First-principles data

When Mg2PdH4 (space group I4/mmm) is calculated with PET-MAD-S 1.6 (machine-learned potential), the incompressibility is 72 GPa.
We ran BEEF-vdW on In4SnTe4 (space group Pa-3) and found that its harmonic mean of the directional hole effective masses is 0.199 mₑ.
We ran r²SCAN on hexagonal PtSn (+0.75% (11-20) biaxial strain) and found that its lattice constant a is 4.156 Å, its c-axis length is 5.523 Å, its ρ_calc is 12.72 g/cm3, its ⟨d_NN⟩ is 2.759 Å, its minimum distance from Sn to its nearest neighbors is 2.759 Å and its d_max from Sn to its first coordination shell is 2.761 Å. Experiment gives unstrained PtSn (NiAs type, P63/mmc) a = 4.1, c = 5.42 Å. Experiment gives unstrained PtSn (niggliite, nickeline group, P63/mmc) a density of 13.18 g/cm³.
We ran mBEEF on Pt2Pd3Si4 (space group P3m1) and found that its enthalpy of formation is -0.39 eV/atom.
We ran GGA-PBEsol on MoCuCo (space group P21/m) and found that its V/N is 12.1 Å^3/atom.
When TaPt3Se8 (space group C2/m) ([001] axis strained uniaxially by -0.8%) is calculated with rMS-RPBEl, the average DOS within approximately ±0.4 eV of the Fermi level is 0.267 states/eV per atom.
We ran optB88-vdW on FeRh2Al3 (space group P4/mmm) (remark: doubtful: it includes the strain energy of another functional's geometry) and found that its enthalpy of formation is -0.81 eV/atom.
When Ti7Pb4 (space group R-3m) is calculated with EV93, the average DOS within approximately ±0.4 eV of the Fermi level is 1.027 states/eV per atom.
We ran r2SCAN+rVV10 on C4H12Br4FeAs (space group F-43m) (under +4.5% shear between [001] and [110]) and found that its harmonic mean of the directional hole effective masses is 1.248 mₑ and its maximum local spin moment is 3.860 Bohr magnetons.
When VGaF3 (space group Pm-3m) is calculated with PBEsol+DMFT, the maximum PM-phase persistent d-shell moment is 2.947 Bohr magnetons and the highest instantaneous on-site magnetic moment of the d electrons is 2.990 Bohr magnetons.
We ran PBEsol+DMFT on V4Re (space group I4/m) and found that its maximum PM-phase persistent d-shell moment is 0.201 Bohr magnetons, its highest instantaneous on-site magnetic moment of the d electrons is 1.867 Bohr magnetons and its quasiparticle mass renormalization is 1.255.
When 1T-niobium diselenide ([11-20] axis strained uniaxially by +2.4%) is calculated with HSE06+D3(BJ), the average DOS within approximately ±0.2 eV of the Fermi level is 0.447 states/eV per atom, the mean Fermi velocity ⟨v_F⟩ is 6.044 10⁵ m/s, the strain energy per atom is 5.004 meV per atom and the uniaxial stress (tension positive) is 3.274 GPa.
When cabriite (Pd2CuSn) is calculated with r²SCAN, the reflectance R at λ = 589 nm is 63.08 %, the n(589 nm) is 2.386, the absorption index k at 589 nm is 3.793, the n(193 nm) is 1.410 and the absorption index k at 193 nm is 1.808.
We ran GGA-PBEsol on Mo2FeGaN (space group P4/mmm) (in the unit cell of Cr2FeGaN) and found that its incompressibility is 487 GPa.
When Ta7Mo (space group R-3m) (+1.2% uniaxial strain along [1-100]) is calculated with LDA, the calculated energy band gap is 0.00 eV.
We ran HSE on CoAu2In2 (space group P3m1) (remark: doubtful) and found that its lowest ω_opt(Γ) (< 0 if imaginary) is 58.82 cm-1.
When Ni4Cu3 (space group I4/mmm) (+0.75% (001) biaxial strain) is calculated with EAM (force field), the strain energy per atom is 0.632 meV per atom and the mean in-plane stress σ_∥ (positive = tensile) is 1.140 GPa.
When magnesium telluride (space group F-43m) is calculated with GGA-PBEsol, the conduction-band effective mass is 0.16 mₑ.
When FrCrF6 (space group R-3m) (non-spin-polarized) is calculated with vdW-DF2 (remark: doubtful: it includes the strain energy of another functional's geometry), the total energy with respect to the ferromagnetically initialized calculation is 230.5 meV per Cr atom.
We ran HSE on SrZrN2 (space group I-42d) (under an applied pressure of 3 GPa) and found that its calculated minimum direct band gap is 3.612 eV and its harmonic mean of the directional hole effective masses is 1.013 mₑ.
We ran vdW-DF-cx on Ti2Cl3Br3 (space group Amm2) (-1.5% (010) biaxial strain) (remark: doubtful: the gap is so narrow that the bands may be crossed or inverted) and found that its calculated minimum direct band gap is 0.103 eV.
We ran GGA-PBEsol on Ca3Cu2O4Cl2 (space group I4/mmm) (-2% (100) biaxial strain) and found that its average DOS within approximately ±0.4 eV of the Fermi level is 0.148 states/eV per atom, its strain energy per atom is 5.522 meV per atom and its mean in-plane stress σ_∥ (positive = tensile) is -3.106 GPa.
When Cs2CaSnO4 (space group P1) is calculated with GGA-PBEsol, the total energy with respect to the P2/m-ordered phase is -0.951 meV per atom.
When benzene chromium tricarbonyl (space group P21/m) is calculated with LDA, the V/N is 10.0 Å^3/atom. In the lab, it shows a volume of 11.10 Å³/atom (100 K, diffraction).
When K4Co7O16 (space group P21) is calculated with GGA-PBEsol, the V/N is 12.3 Å^3/atom.
We ran HSE on chalcopyrite copper gallium sulfide (space group I-42d) ([100] axis strained uniaxially by +1.5%) and found that its conduction-band effective mass is 0.19 mₑ. In experiments on unstrained CuGaS2 (I-42d), the electron mass is 0.13 m_e (phase-shift-difference).
When Ba3Bi2S7 (space group I4/mmm) is calculated with GGA-PBEsol, the calculated energy band gap is 0.00 eV.
When Zr5WZn2 (space group I4/mmm) (-2% (110) biaxial strain) is calculated with r²SCAN, the (110) out-of-plane strain is 3.573 %.
When B7N4P3 (space group I-4m2) ([100] axis strained uniaxially by +3%) is calculated with HSE, the V/N is 8.2 Å^3/atom.
We ran PET-OMat-S (machine-learned potential) on Na2NiS2 (space group Ibam) (remark: not the ground state) and found that its V/N is 19.9 Å^3/atom.
When Sn4SSe2Te (space group I-4m2) is calculated with r²SCAN, the V/N is 28.0 Å^3/atom.
We ran revTPSS on AuCuIn2O2Se2 (space group P-4m2) and found that its average DOS within approximately ±0.2 eV of the Fermi level is 0.240 states/eV per atom.